Simulation summary

Crystal; Symmetry; Functional; Theoretical min. direct gap [eV]; observed
rhombohedral ZrSe₂ (zirconium diselenide); R3̄m, #166; hybrid DFT (HSE06); 1.84; ZrSe2 (P-3m1): smallest direct gap = 1.61 eV